First-principles data

At the PBEsol level, MgHfNi4 in F-43m (remark: without LO-TO splitting) shows an ω_max(Γ) of 367 cm⁻¹.
At the PBEsol level, trigonal CoFe3MnPd in P3m1, No. 156 shows a bulk modulus B of 147 GPa.
At the PBEsol level, Sn6Te5Se in C2/m (remark: without LO-TO splitting) shows an ω_max(Γ) of 126 cm⁻¹.
According to r2SCAN, tetragonal CCo2MgRu in P4/mmm, No. 123 ((001) biaxial strain, ε = -3%) has a net magnetization of 0.39 μB/atom.
At the optB88-vdW level, AgAlS2 in Pna21 (-1.5% uniaxial strain along [001]) shows a computed smallest valence-to-conduction band gap at the same k-point of 2.373 eV. When unstrained AgAlS2 (chalcopyrite, I-42d) is measured, the band gap is 3.13 eV.
At the PBEsol level, tetragonal Mn3Pt in P-4m2, No. 115 shows a V/N of 12.6 Å^3/atom. Experiment gives Mn3Pt (Pm-3m) a volume of 14.08 Å³/atom (diffraction).
According to r2SCAN, monoclinic Hg4S2SeSn4Te5 in P2/m, No. 10 has a mean distance between the mercury site and the 6 closest atoms of 2.979 Å.
At the PBEsol level, triclinic Ge2HfO8Si in P-1, No. 2 (P-1 atomic arrangement with 67% mixed pairs) shows a computed bandgap of 2.26 eV.
At the r2SCAN+D3(BJ)-ATM level, In2W3O12 in Pbcn shows a formation enthalpy of -2.17 eV per atom.
At the r2SCAN level, hexagonal GePd in P63/mmc, No. 194 shows a crystallographic density Dx of 8.829 g/cm³, a mean nearest-neighbour distance of 2.564 Å, a lattice parameter a of 3.670 Å, a lattice constant c of 5.775 Å and a shortest Pd nearest-neighbor distance of 2.564 Å.
According to PBEsol, orthorhombic CaIn6Ni2Pd2 in Amm2, No. 38 (remark: without LO-TO splitting) has an ω_max(Γ) of 195 cm⁻¹.
According to optB86b-vdW, monoclinic Br2Mn in C2/m, No. 12 has a largest atomic spin magnetic moment of 4.379 μ_B. When Br2Mn (CdI2 type, P-3m1) is measured, the ordered moment is 5 μB (for Mn).
At the HSE12s level, Co8Pt in I4/mmm (on the lattice of Co8Ni) (remark: doubtful: it relaxed to a cell whose proportions differ from the given one's by over 8%) shows a DOS within ~0.2 eV of EF of 0.239 states/eV per atom, a degree of spin polarisation around EF of -20.36 % and a largest atomic spin magnetic moment of 2.354 μ_B.
According to HSE12s, tetragonal Al6CaPd in P4/mmm, No. 123 has a computed bandgap of 0.00 eV.
According to PBEsol, orthorhombic AgK7O4 in Imm2, No. 44 has a formation enthalpy of -0.92 eV per atom.
At the SCAN+rVV10 level, SnSiO4 in P312 shows a computed bandgap of 2.52 eV.
According to HSE06, Sn2BO3Br in P321 (on the lattice of Pb2BO3Br) has a bulk modulus B of 25 GPa.
At the TPSS level, orthorhombic BaO6PbSn2 in Pmm2, No. 25 ((010) biaxial strain, ε = -4.5%) (remark: doubtful) shows a hole effective mass (harmonic mean over directions) of 0.910 m₀.
According to PET-OMat-S (machine-learned potential), rhombohedral Co6Fe2Lu3Ni in R-3m, No. 166 has a V/N of 14.1 Å^3/atom.
According to optB88-vdW, trigonal Cu2LaNaP2 in P-3m1, No. 164 has a DOS within ~0.2 eV of EF of 0.124 states/eV per atom.
At the MS2 level, cubic FeLiNbSn in F-43m, No. 216 ((001) biaxial strain, ε = -0.5%) shows a computed bandgap of 0.75 eV.
According to LDA+U, tetragonal O6Pb2TiZr in P4/mmm, No. 123 has a V/N of 13.0 Å^3/atom.
At the vdW-DF2 level, tetragonal FeNi4Pt4 in I4/mmm, No. 139 (uniaxial strain ε = -2.4% along [100]) shows a net magnetization of 0.72 μB/atom.
According to PBEsol, CoSb2-type IrN2 ((100) biaxial strain, ε = -2.25%) has a computed bandgap of 0.38 eV.
According to r2SCAN+D4, orthorhombic O4Rb2U in Cmmm, No. 65 (remark: doubtful: it includes the strain energy of another functional's geometry) has a formation enthalpy of -2.76 eV per atom. As measured, O4Rb2U (I4/mmm) has a formation enthalpy of -452 kcal/mol (298 K, solution-reaction calorimetry).
According to BEEF-vdW, tetragonal CaGa6Hg in P4/mmm, No. 123 (pressurized to 5 GPa) has a V/N of 20.5 Å^3/atom.
At the HSE06 level, cubic SSiSr3 in Pm-3m, No. 221 shows a formation enthalpy of -0.83 eV per atom.
At the LDA level, monoclinic As3WY in P21/m, No. 11 (remark: doubtful: it includes the strain energy of another functional's geometry) shows a formation enthalpy of -0.10 eV per atom.
At the r2SCAN level, monoclinic BiNbO4 in C2/c, No. 15 ((010) biaxial strain, ε = -1.5%) shows a V/N of 13.0 Å^3/atom. In the lab, unstrained BiNbO4 (P-1) shows a volume of 13.55 Å³/atom (diffraction).
At the r2SCAN+rVV10 level, ZnHgTe2 in P21/m shows a computed bandgap of 0.55 eV.
According to PBEsol, orthorhombic Rh2Si2U in Fmmm, No. 69 ((110) biaxial strain, ε = +1.5%) has a net magnetization of 0.00 μB/atom.
According to PBEsol, ZrTi2C in Cmmm has a DOS within ~0.2 eV of EF of 0.903 states/eV per atom and a mean Fermi speed of 2.702 10⁵ m/s.